Simulation summary

| Formula | Symmetry | System | Method | V/N [Å3/atom] | experiment |
|---|---|---|---|---|---|
| GaPSe4 | P-42c, #112 | - | HSE06+D3 | 28.8 | - |
| Y2BiO2 | I4/mmm | +1.5% uniaxial strain along [100] | mBEEF | 20.4 | - |
| chalcopyrite silver gallium sulfide | - | (001) plane strained biaxially by -4.5% | DFT-r2SCAN | 20.9 | unstrained AgGaS2 (I-42d): volume 21.30 Å³/atom (diffraction) |
| MgCdSe2 | P-4m2 | - | DFT-PBEsol | 27.2 | - |
| InAl2P2Sb | I-4m2, #119 | - | SCAN | 24.8 | - |
| MgAuP | P4/nmm, #129 | - | PET-MAD-S 1.6 (machine-learned potential) | 18.1 | - |
| La2Ni3Si | P-6m2, #187 | - | DFT-r2SCAN | 19.8 | - |
| CsHSe | P-1, #2 | - | DFT-r2SCAN | 34.3 | - |
| PtAu | Pm-3m, #221 | - | PET-OMat-S (machine-learned potential) | 16.9 | - |
| BaSrNb2O6 | Fm-3m, #225 | P = 10 GPa | DFT (LDA) | 12.3 | - |
| ScAl2N3 | I-4m2, #119 | P = 5 GPa | DFT-PBEsol | 11.4 | - |
| Ti3TaN | Pm-3m | - | DFT-r2SCAN | 14.5 | - |
| Hf2CAs | R3m, #160 | - | TPSS | 15.8 | - |
| zircon-type lutetium phosphate | I4_1/amd, #141 | P = 4 GPa | PET-MAD-S 1.6+D3(BJ) (machine-learned potential) | 11.0 | LuPO4 (I41/amd) at ambient pressure: volume 11.44 Å³/atom (298 K, diffraction) |
| MgCdSeTe | R3m | - | PET-MAD-S 1.6 (machine-learned potential) | 30.8 | - |
| Nb4W3Al | Pmmm, #47 | - | MACE-MPA-0 (machine-learned potential) | 17.0 | - |